Simulation summary

| formula | space group | case | experiment | method | computed bandgap [eV] |
|---|---|---|---|---|---|
| LiMg2Co3O8 | R3m | - | - | LAK | 0.0 |
| W2TeO9 | Cmmm | - | - | PBE | 0.7 |
| cubic perovskite SrNbO3 | Pm-3m | -3% uniaxial strain along [001] | - | PBE | 0.0 |
| α-WO3 | P4/nmm | - | WO3 (P21/c): band gap 2.8 eV (approximate) | PBE0@PBE | 2.8 |
| BaSnF4 | R-3m | - | - | PBE | 3.8 |
| tetragonal PbTiO3 | - | - | - | GW (G0W0 from PBE) | 3.4 |
| Mg3Cu2O5 | Immm | - | - | r2SCAN | 0.0 |
| ordered Cd0.5Zn0.5S | R3m | on the lattice of CdZnSe2 | - | HSE06@PBE | 2.0 |
| LiCl | P63mc | - | LiCl (Fm-3m): optical gap 8.6 eV (lowest absorption peak) | PBEsol | 5.7 |
| ordered Ga0.2Al0.8P0.6As0.4 | Imm2 | - | - | PBE0@PBE | 2.7 |
| 2H-AgGaO2 | P63/mmc | - | AgGaO2 (R-3m): optical gap 2.38 eV (optical onset) | GW (G0W0 from PBEsol) | 1.6 |
| BaAl2HfO6 | R32 | - | - | r2SCAN | 3.7 |